HSE06 run on MnTe (F-43m) finished: calculated E_g^dir = 2.79 eV [observed: MnTe (zincblende, F-43m): band gap 3.2 eV (film)]
r2SCAN+rVV10 run on Tl2BaBr4 (Pmmn) finished: formation energy = -1.59 eV per atom
PBE run on MgV2Al4Si (Pmm2) finished: volume = 14.8 Å³/atom
r2SCAN run on SnO (Iba2) finished: conduction-band density of states effective mass = 0.67 m_e, minimum directional electron effective mass = 0.28 m_e, m*_e along the heaviest axis = 2.14 m_e, energy separation to the next conduction band at the CBM = 1.03 eV, hole DOS mass = 1.21 m_e, lowest hole effective mass in any crystal direction = 0.44 m_e
r2SCAN's bands with HSE06's correction to the gap (without spin-orbit coupling) run on Mg6SbPN2 (P4/mmm), temperature: 300, carriers: holes, doping: 19 finished: calculated E_CBM − E_VBM of the bands used = 1.69 eV
r2SCAN, from the optical spectrum run on FeSi-type PdAl finished: plasma frequency ω_p of the free electrons = 4.23 eV
r2SCAN run on YbCoSi3 (I4mm) finished: net magnetization = 0.00 μB per atom
HSE06 run on RhPS (P213) finished: calculated E_g^dir = 2.46 eV
r2SCAN run on YScIr2 (P4/mmm) finished: net magnetization = 0.00 μB per atom
r2SCAN run on SrZnAl2Si (I4mm) finished: volume = 20.0 Å³/atom
r2SCAN run on KBH4 (R3m) finished: formation energy = -0.44 eV per atom [observed: KBH4 (Fm-3m): formation enthalpy -227.4 kJ/mol (298 K)]
r2SCAN run on MoCoB (Pnma) finished: bulk modulus = 329 GPa
r2SCAN run on CaAuBi (P-62m) finished: mass per unit volume = 9.48 g/cm³, cohesive energy = 3.28 eV per atom, density of states at the Fermi level = 0.195 per eV per atom
r2SCAN run on CdAl2Te4 (I-42m) finished: r2SCAN high-frequency relative permittivity = 7.22
HSE06 run on ordered Mg0.5Zn0.5O (Pmc21) finished: calculated E_g^dir = 3.84 eV, mass per unit volume = 4.26 g/cm³, E_compound − E_competing phases = 40 meV/atom [observed: Mg0.5Zn0.5O (alloy, P63mc): band gap 4.5 eV (film)]
r2SCAN run on RbB3O5 (I-4) finished: ion-clamped dielectric constant = 2.45, min. optical phonon freq. = -108 cm^-1, highest phonon frequency at Γ with the non-analytical term correction = 1478 cm^-1
r2SCAN run on BaCd2Ge2 (I4/mmm) finished: intrinsic resistivity at 300 K = 52.6 uOhm cm
PBEsol run on Pd5HgIn4 (R-3m) finished: mass per unit volume = 11.58 g/cm³, density of states at the Fermi level = 0.34 per eV per atom
r2SCAN run on TiSnO4 (I-4m2) finished: net magnetization = 0.00 μB per atom
r2SCAN run on RbYBeF6 (P21/m) finished: volume = 13.7 Å³/atom
r2SCAN run on NaPdGeH (P4/nmm) finished: formation energy = -0.08 eV per atom
r2SCAN+rVV10 run on Rb2Sr2Zn2Te7 (C2/m) finished: volume = 35.4 Å³/atom
HSE06 run on Ba2NdBiO6 (C2/m) (remark: 4f levels left out) finished: calculated E_g^dir = 3.64 eV
PBEsol run on CaTaB4 (P6/mmm) finished: mass per unit volume = 7.18 g/cm³, density of states at the Fermi level = 0.30 per eV per atom
r2SCAN run on LaNiSi (I41md) finished: volume = 20.4 Å³/atom
r2SCAN run on Ag2GeO3 (P212121) finished: mass per unit volume = 6.50 g/cm³, E_compound − E_competing phases = 15 meV/atom, cohesive energy = 4.00 eV per atom
r2SCAN+rVV10 run on TlBiS2 (Fd-3m) finished: conduction-band density of states effective mass = 0.38 m_e, minimum directional electron effective mass = 0.18 m_e, m*_e along the heaviest axis = 0.18 m_e, energy separation to the next conduction band at the CBM = 0.00 eV, hole DOS mass = 0.37 m_e, lowest hole effective mass in any crystal direction = 0.19 m_e
r2SCAN run on Na3PO4 (P21/m) finished: formation energy = -2.35 eV per atom [observed: Na3PO4 (P-421c): formation enthalpy -1917.4 kJ/mol (298 K)]
r2SCAN run on TiBe12 (I4/mmm) finished: net magnetization = 0.00 μB per atom
rev-vdW-DF2 run on ZrSiSe (P4/nmm) finished: formation energy = -1.14 eV per atom
r2SCAN+rVV10 run on In11Ta4F24 (P-1), wavelength: 633, thickness: 10 finished: ΔR between polarizations at 633 nm = 31 points
r2SCAN run on KOs2O6 (P-1) finished: width of the transparency window above the lowest plasmon = 0.00 eV, photon-energy span of the hyperbolic band = 0.00 eV, chroma C* = 23, perceptual lightness L* = 61, CIE a* = 17, CIELAB b* = 15